First-principles data

| crystal | space group | system | method | remark | result | measured |
|---|---|---|---|---|---|---|
| niobium telluride Nb₅Te₄ | I4/m, #87 | (101) facet, 3.4 Å film | DFT (LDA) | - | work function 4.35 eV | - |
| scheelite-type WSrO₄ | - | Lu substitutional on Sr, 25% Lu | MS-PBEl | - | net spin moment of the cell 1 μB | - |
| Y2Rh2Zn | Immm | (010) surface, 8.7 Å film | DFT (LDA) | - | work function 3.34 eV | - |
| HfZrTi2Se8 | - | sheet | DFT-PBEsol | - | work function 5.33 eV | - |
| MnZn2O3 | Cc | F substituting for O (site 1 of 3), 1 in 18 | DFT-r2SCAN | doubtful | net spin moment of the cell 0.020 μB; largest spin moment on one atom 4.135 μB | - |
| Ca-Ni-Cu compound CaNi₃Cu₂ | Cmmm, #65 | - | DFT-r2SCAN | - | lattice constant a 4.911 Å; lattice constant b 8.515 Å; lattice constant c 3.956 Å; density 6.891 g/cm³; mean distance to the nearest neighbour 2.501 Å; mean distance from Cu to its 6 nearest neighbours 2.434 Å | - |
| K3ScH4F2 | P-1 | - | DFT-HSE06 | - | mean distance from H to its nearest neighbour 2.010 Å | - |
| potassium barium bismuth hydride K₂BaBiH | P2/m, #10 | - | DFT-r2SCAN | - | lattice constant a 5.294 Å; lattice constant b 5.299 Å; lattice constant c 5.781 Å | - |
| K2TaSnO6 | Fm-3m | neutral Sn interstitial, 30-atom cell, from the pure elements | DFT-HSE06 | doubtful: it includes the strain energy of another functional's geometry | formation energy -1.97 eV | - |
| MnSr₂O₃F(100) | P4/nmm, #129 | 7.6 Å film | DFT-PBEsol | not the ground state | largest spin moment on one atom 3.133 μB | - |
| chalcopyrite GaCuS₂ | I4̄2d, #122 | Fe substitutional on Cu, 1 in 8 | DD-PBE0 | - | computed widest gap near the Fermi level 1.055 eV; computed gap between filled and empty levels 1.055 eV; net spin moment of the cell 3 μB; largest spin moment on one atom 2.663 μB | undoped GaCuS2 (chalcopyrite, I-42d): band gap 2.43 eV |
| cesium potassium nickel chloride CsKNiCl₅ | Imm2, #44 | - | SevenNet-l3i5+D3(BJ) (machine-learned potential) | - | highest zone-centre vibration of the computed cell 338.0 cm⁻¹ | - |